## ordered Cs0.5Rb0.5S (Imm2, No. 44)
r²SCAN+D3(BJ) results
average volume per atom: 39 Å³ per atom

## Gd3GaO (Pm-3m, No. 221)
PBEsol results
remark: not the ground state
average volume per atom: 21 Å³ per atom

## BaLaPd2Ga2 (P-3m1, No. 164)
PBEsol results
average volume per atom: 24 Å³ per atom

## Cd4SnS5 (I4/mmm), at 1 GPa
HSE06 results
average volume per atom: 21 Å³ per atom

## BaLaCuS3 (Cmcm, No. 63)
SevenNet-l3i5 (machine-learned potential) results
average volume per atom: 25 Å³ per atom

## AlSiTe3 (P-31m, No. 162)
rVV10 results
average volume per atom: 30 Å³ per atom

## VCo3Zn2 (P4/mmm, No. 123)
HSEsol results
average volume per atom: 11 Å³ per atom

## NaLaIn2Br6 (R3, No. 146)
PET-OMAD-S (machine-learned potential) results
average volume per atom: 35 Å³ per atom

## SiN2 (Pa-3), +1.5% uniaxial strain along [110]
MACE-MPA-0+D3(BJ) (machine-learned potential) results
average volume per atom: 7 Å³ per atom

## KYS2 (R-3m, No. 166)
PET-OMat-S (machine-learned potential) results
average volume per atom: 26 Å³ per atom
observed: volume = 25.54 Å³/atom (293 K, diffraction)

## SrO2 (Immm, No. 71)
vdW-DF2 results
average volume per atom: 16 Å³ per atom
observed: SrO2 (I4/mmm): volume = 13.76 Å³/atom (diffraction)

## SrMoO4 (Cmcm)
PET-OMat-S (machine-learned potential) results
average volume per atom: 17 Å³ per atom
observed: SrMoO4 (I41/a): volume = 14.59 Å³/atom (diffraction)

## NbMo2Si6 (C222, No. 21)
HSE12s results
average volume per atom: 13 Å³ per atom

## ordered Hf0.75Zr0.25Cl2 (R3m, No. 160)
rVV10 results
average volume per atom: 21 Å³ per atom

## Li6InSn (P-6m2, No. 187)
MACE-MPA-0 (machine-learned potential) results
average volume per atom: 19 Å³ per atom

## BaSrNb4O12 (P2/m, No. 10)
PBEsol results
average volume per atom: 13 Å³ per atom

## AgLiHgSiSe4 (I-4)
r2SCAN results
average volume per atom: 25 Å³ per atom

## PtPd2Al (Fmmm, No. 69)
r2SCAN results
average volume per atom: 15 Å³ per atom

## BaMgSi (P4/nmm, No. 129)
LAK results
average volume per atom: 29 Å³ per atom
observed: volume = 27.88 Å³/atom (diffraction)

## SiC (P-6m2)
r²SCAN+rVV10 results
average volume per atom: 14 Å³ per atom
observed: SiC (R3m): volume = 10.33 Å³/atom (diffraction)

## GaIn4BAs6 (Cm, No. 8)
r²SCANh+SOC results
average volume per atom: 25 Å³ per atom

## VSn3O8 (Immm, No. 71)
MACE-MPA-0 (machine-learned potential) results
average volume per atom: 12 Å³ per atom

## Cd2Zn4S3Se3 (P3m1, No. 156)
HSE06 results
average volume per atom: 23 Å³ per atom

## InAl2As3 (P3m1, No. 156)
r²SCAN-L results
average volume per atom: 25 Å³ per atom